Computed values

## TiW (space group Cmmm), (010) surface, 13.7 Å film
optB88-vdW results
remark: doubtful: it includes the strain energy of another functional's geometry
surface formation energy: 2.58 J m⁻²

## (10-10) TiFeS2 surface (space group P-3m1, no. 164), d_slab = 5.8 Å
vdW-DF2 results
remark: doubtful: it includes the strain energy of another functional's geometry
surface formation energy: 0.56 J m⁻²

## YSc2N3 (space group C2/c, no. 15)
DFT-PBEsol results
arithmetic mean of the Voigt and Reuss shear moduli: 146.0 GPa
Young's modulus (Voigt–Reuss–Hill average): 350.1 GPa
Poisson's ratio (Hill): 0.199

## Sn2BiSb3Te8 (space group Cm, no. 8)
GLLB-SC results
calculated band-gap energy: 0.39 eV

## ordered KSnAs0.5Sb0.5 (space group P3m1, no. 156)
DFT-PBE results
frequency of the lowest Γ-point optical mode (negative values denote imaginary frequencies): 30.54 cm-1

## wurtzite AlN (space group P63mc), (10-10) surface, 10.8 Å film
DFT-PBE results
ionization energy: 5.65 eV
lab value: AlN (P63mc): ionisation energy 9.5 eV (air-exposed epitaxial film, unchanged after sputter and anneal, synchrotron ARUPS)

## cobalt (Co) (space group Fm-3m, no. 225)
DFT (LDA) results
C44: 180.3 GPa
largest local spin magnetic moment μ_spin: 1.552 μB
Poisson's ratio (Hill): 0.298
polycrystalline longitudinal sound velocity: 6.697 km/s
isotropic aggregate V_S: 3.591 km/s
θ_D^el: 553.1 K
lab value: C44 92 GPa (298 K), Poisson's ratio 0.337 (β (fcc), 298 K), Debye temperature 410 K (cubic); Co (P63/mmc): longitudinal speed of sound 5.73 km/s (polycrystal), transverse speed of sound 3.04 km/s; Co (cubic close-packed (fcc), nanocrystalline, Fm-3m): ordered moment 1.8 μB (film, 21.6 nm, for Co, 300 K, SQUID magnetometry)

## Si2GeO6 (space group C2), N substituting for O (site 1 of 3), 16.7% N
DFT-HSE06 results
remark: doubtful
calculated largest energy gap near the Fermi level: 2.891 eV

## HfSnO4 (space group C2/m, no. 12)
DFT-PBEsol results
formation enthalpy: -2.66 eV/atom

## MgO, (001) film, about 8 Å thick, with Ni for the outermost Mg
LDA+U results
total magnetic moment per atom: 0.50 μ_B/atom

## CaFeOS (space group P63mc, no. 186), V_Fe^{×}, 32-atom simulation cell, with respect to the elemental phases
r2SCAN+rVV10 results
remark: not the ground state; doubtful: it includes the strain energy of another functional's geometry
E_f: 0.12 eV

## (11-20) MoSiC2 surface (space group R3m, no. 160), d_slab = 4.7 Å
DFT-PBEsol results
work function: 4.53 eV

## sodium nitrite (NaNO2) (space group Imm2, no. 44)
PBE+D3(BJ) results
cell volume per atom: 13.5 Å3/atom
lab value: volume 13.00 Å³/atom (30 K, diffraction)

## CuGaI4 (space group I-4, no. 82), V_Ga^{×}, 30-atom simulation cell, with respect to the elemental phases
DFT-PBE results
remark: doubtful: it includes the strain energy of another functional's geometry
E_f: 3.16 eV

## (010) TiTa surface (space group Cmmm, no. 65), d_slab = 9.3 Å
EAM (force field) results
surface formation energy: 1.65 J m⁻²

## (0001) hexagonal sodium bismuthide surface (space group P63/mmc, no. 194), d_slab = 4.8 Å
DFT-HSE06 results
calculated band-gap energy: 0.58 eV
lab value: Na3Bi (6-layer polytype, P63/mmc): band gap 0.07 eV (film, 3 layers, 4.5 K, scanning tunnelling spectroscopy)

## LaZnSbO, (100) surface slab, slab thickness of about 8 Å, surface indexed in the ordered cell
r2SCAN+D3(BJ) results
electron affinity χ: 2.30 eV

## AuCdSn2 (space group P-3m1), neutral H interstitial, 36-atom cell, from the pure elements
DFT (LDA) results
remark: doubtful: it includes the strain energy of another functional's geometry
E_f: 0.34 eV

## thorium orthosilicate (ThSiO4) (space group I41/amd, no. 141), (110) surface, d_slab = 5.0 Å
SevenNet-0 (machine-learned potential) results
surface formation energy: 1.08 J m⁻²

## (11-20) Ge6SiC surface (space group P3m1, no. 156), d_slab = 5.8 Å
DFT-PBE results
work function: 4.69 eV

## (001) alpha-tungsten disilicide surface, d_slab = 3.9 Å
AM05 results
remark: doubtful: it includes the strain energy of another functional's geometry
surface formation energy: 2.86 J m⁻²

## InGa2P3 (space group Cm)
DFT-r2SCAN results
formation enthalpy: -0.45 eV/atom

## ordered W0.5Mo0.5Te2 (space group P-6m2, no. 187)
rVV10 results
a-axis lattice constant: 3.597 Å
c-axis length: 14.24 Å

## Hf2NbTi3C6 (space group C2/m, no. 12), V_Ti^{×} (site 2 of 2), cell size N_atoms = 24
DFT-PBE results
average DOS within approximately ±0.4 eV of the Fermi level: 0.323 states/eV per atom

## SnS2 (space group P42/nmc)
PET-OMat-S+D3(BJ) (machine-learned potential) results
cell volume per atom: 25.2 Å3/atom

## PtCu3Al8 (space group C222, no. 21), V_Cu^{×} (site 2 of 3), 36-atom simulation cell, with respect to the elemental phases
PET-OMat-S (machine-learned potential) results
E_f: 0.76 eV

## AuGa, (001) film, about 10 Å thick, with Zn for the outermost Ga
revPBE results
remark: doubtful
average DOS within approximately ±0.2 eV of the Fermi level: 0.336 states/eV per atom

## alpha-KHF2 (space group I4/mcm), S substituting for F, 1 in 16
DFT-r2SCAN results
calculated largest energy gap near the Fermi level: 3.881 eV

## SrAs2O6 (space group P-31m), Ge substituting for As, 1 in 6
revTPSS results
total spin magnetic moment of the cell: 1 μB
largest local spin magnetic moment μ_spin: 0.074 μB

## Bi2VSbO8 (space group P-1, no. 2)
SevenNet-0 (machine-learned potential) results
arithmetic mean of the Voigt and Reuss shear moduli: 53.11 GPa
Young's modulus (Voigt–Reuss–Hill average): 135.7 GPa
max. Γ phonon freq. (computed cell): 725.2 cm-1
Poisson's ratio (Hill): 0.278
polycrystalline longitudinal sound velocity: 4.825 km/s
isotropic aggregate V_S: 2.677 km/s

## W2MoS6 (space group Cm, no. 8), free-standing 2D crystal, 1L
PBE+D3(BJ) results
electron affinity χ: 3.94 eV

## (11-20) InPbTe2 surface (space group R-3m, no. 166), d_slab = 9.0 Å
PET-OMAD-S (machine-learned potential) results
surface formation energy: 0.33 J m⁻²